{"formula": "SnSbCl", "sg": "P3m1, trigonal", "xc": "PBE+D3(BJ)", "remark": "doubtful", "density of states N(E) averaged over approximately E_F ± 0.2 eV [states/eV per atom]": 0.237}
{"formula": "fluorite-type CoSi2", "sg": "Fm-3m", "case": "+2.4% biaxial strain in the (001) plane", "xc": "WC", "density of states N(E) averaged over approximately E_F ± 0.2 eV [states/eV per atom]": 0.362, "mean magnitude of the group velocity on the Fermi surface [10⁵ m/s]": 7.081}
{"formula": "PbZn4Se5", "sg": "I4/mmm", "case": "at 4.5 GPa", "xc": "vdW-DF2", "remark": "doubtful", "density of states N(E) averaged over approximately E_F ± 0.2 eV [states/eV per atom]": 0.167}
{"formula": "L12 trinickel aluminide", "case": "at 4 GPa", "xc": "PBE", "density of states N(E) averaged over approximately E_F ± 0.2 eV [states/eV per atom]": 0.874, "mean magnitude of the group velocity on the Fermi surface [10⁵ m/s]": 2.414, "spin polarization around the Fermi energy [%]": -36.28, "largest local magnetic moment (spin contribution) [μ_B]": 0.240, "lab value": "Ni3Al (cubic Cu3Au type (L1_2), Pm-3m) at ambient pressure: ordered moment 0.075 μB (for Ni, magnetisation)"}
{"formula": "La₂In", "sg": "P6₃/mmc, hexagonal", "case": "biaxial ε_∥ = +2%, (0001) plane", "xc": "PBE", "density of states N(E) averaged over approximately E_F ± 0.2 eV [states/eV per atom]": 1.650}
{"formula": "Ca₂TiCrO₆", "sg": "P4/mmm, tetragonal", "case": "at 12 GPa", "xc": "PBE", "density of states N(E) averaged over approximately E_F ± 0.2 eV [states/eV per atom]": 0.290, "spin polarization around the Fermi energy [%]": 95.11, "largest local magnetic moment (spin contribution) [μ_B]": 1.769}
{"formula": "Ag2CuSn", "sg": "Pmn21", "xc": "r2SCAN+SOC", "density of states N(E) averaged over approximately E_F ± 0.2 eV [states/eV per atom]": 0.262}
{"formula": "CaTiAsI", "sg": "Pmm2, orthorhombic", "xc": "revPBE", "density of states N(E) averaged over approximately E_F ± 0.2 eV [states/eV per atom]": 0.435, "mean magnitude of the group velocity on the Fermi surface [10⁵ m/s]": 1.670, "spin polarization around the Fermi energy [%]": 99.43, "largest local magnetic moment (spin contribution) [μ_B]": 1.695}
{"formula": "Nb₂SSe₂Te", "sg": "P3m1, trigonal", "case": "biaxial ε_∥ = -0.5%, (0001) plane", "xc": "PBE+D3(BJ)", "density of states N(E) averaged over approximately E_F ± 0.2 eV [states/eV per atom]": 0.965, "ΔE vs. the undeformed cell [meV atom⁻¹]": 0.761, "average in-plane stress (tensile positive) [GPa]": -0.900}
{"formula": "TlNdTe₂", "sg": "R3̄m, rhombohedral", "case": "in the CsNdTe₂ lattice", "xc": "WC", "density of states N(E) averaged over approximately E_F ± 0.2 eV [states/eV per atom]": 4.072, "mean magnitude of the group velocity on the Fermi surface [10⁵ m/s]": 0.285, "spin polarization around the Fermi energy [%]": 99.60, "largest local magnetic moment (spin contribution) [μ_B]": 3.241}
{"formula": "SrTiPt₂Ga₂", "sg": "Imm2, orthorhombic", "xc": "PBE", "density of states N(E) averaged over approximately E_F ± 0.2 eV [states/eV per atom]": 0.693}
{"formula": "iron monoboride", "sg": "Pnma, orthorhombic", "case": "uniaxially strained by +1.2% along [010]", "xc": "PBEsol", "density of states N(E) averaged over approximately E_F ± 0.2 eV [states/eV per atom]": 0.813, "spin polarization around the Fermi energy [%]": -78.60, "largest local magnetic moment (spin contribution) [μ_B]": 1.150, "ΔE vs. the undeformed cell [meV atom⁻¹]": 0.743, "uniaxial stress (tension positive) [GPa]": 2.559, "lab value": "unstrained FeB (Pnma): ordered moment 1.1 μB (for Fe, 4 K, magnetisation)"}
{"formula": "tantalum diselenide", "sg": "R3̄m, rhombohedral", "case": "in the TaS₂ lattice", "xc": "vdW-DF2", "density of states N(E) averaged over approximately E_F ± 0.2 eV [states/eV per atom]": 0.578, "mean magnitude of the group velocity on the Fermi surface [10⁵ m/s]": 4.648}
{"formula": "Hf2Si2PI", "sg": "P4mm", "xc": "PBE", "remark": "doubtful", "density of states N(E) averaged over approximately E_F ± 0.2 eV [states/eV per atom]": 0.197}
{"formula": "B2 ruthenium aluminide", "case": "uniaxially strained by -4.5% along [001]", "xc": "PBEsol", "density of states N(E) averaged over approximately E_F ± 0.2 eV [states/eV per atom]": 0.727, "mean magnitude of the group velocity on the Fermi surface [10⁵ m/s]": 5.902, "ΔE vs. the undeformed cell [meV atom⁻¹]": 22.56, "uniaxial stress (tension positive) [GPa]": -12.50}
{"formula": "TiCoPtCu", "sg": "Pmmm, orthorhombic", "case": "in the TiCoPtAl lattice", "xc": "PBEsol", "remark": "doubtful", "density of states N(E) averaged over approximately E_F ± 0.2 eV [states/eV per atom]": 0.212}
{"formula": "lanthanum hexaboride", "sg": "Pm3̄m, cubic", "case": "at 2 GPa", "xc": "LDA", "density of states N(E) averaged over approximately E_F ± 0.2 eV [states/eV per atom]": 0.133}
{"formula": "Ba₂TiTaO₆", "sg": "P4/mmm, tetragonal", "case": "at 12 GPa", "xc": "PBE", "density of states N(E) averaged over approximately E_F ± 0.2 eV [states/eV per atom]": 0.191}
{"formula": "Pd₆GeSi₂", "sg": "P6̄, hexagonal", "xc": "r2SCAN", "density of states N(E) averaged over approximately E_F ± 0.2 eV [states/eV per atom]": 0.203}
{"formula": "gold dioxide", "sg": "Fmmm, orthorhombic", "xc": "rev-vdW-DF2", "density of states N(E) averaged over approximately E_F ± 0.2 eV [states/eV per atom]": 0.798, "mean magnitude of the group velocity on the Fermi surface [10⁵ m/s]": 2.387}
{"formula": "BaCd₂S₃", "sg": "Cmmm, orthorhombic", "case": "at 4 GPa", "xc": "PBE", "density of states N(E) averaged over approximately E_F ± 0.2 eV [states/eV per atom]": 0.104}
{"formula": "WTiSi2", "sg": "Pmm2", "case": "-1% biaxial strain in the (001) plane", "xc": "PBE", "density of states N(E) averaged over approximately E_F ± 0.2 eV [states/eV per atom]": 0.417, "mean magnitude of the group velocity on the Fermi surface [10⁵ m/s]": 5.733}
{"formula": "MgCu₂", "sg": "I4/mmm, tetragonal", "xc": "PBE", "density of states N(E) averaged over approximately E_F ± 0.2 eV [states/eV per atom]": 0.338, "mean magnitude of the group velocity on the Fermi surface [10⁵ m/s]": 9.994}
{"formula": "Ga₃P₂Sb", "sg": "P3m1, trigonal", "case": "biaxial ε_∥ = -1%, (0001) plane", "xc": "PBEsol", "density of states N(E) averaged over approximately E_F ± 0.2 eV [states/eV per atom]": 0.041, "ΔE vs. the undeformed cell [meV atom⁻¹]": 2.447, "average in-plane stress (tensile positive) [GPa]": -1.611}